First-principles data

Within strained cells' levels (r²SCAN, without spin-orbit coupling), CuBeGaSe3 [C2221] (temperature: 600, bands: hse06, carriers: electrons, doping: 19) is found to have a deformation potential constant E_1 for electrons of 6.6 eV.
Within DFT-r2SCAN, MgIrF6 [No. 148] (remark: the magnetic order is undecided) is found to have a largest local moment of 0.52 μB, a magnetic polarization J of 0.12 T and a ferromagnetic stabilization energy relative to the lowest competing magnetic order of 0.0 meV per magnetic atom.
Within r²SCAN+D4, HgSO4 [No. 31] is found to have a theoretical E_gap of 2.01 eV. When it is measured, the band gap is 4.13 eV (298 K, UV-Vis-NIR transmittance).
Within DFT-r2SCAN, the (110) face of LiRhHfO4 [No. 74] is found to have an ionization energy of 4.71 eV.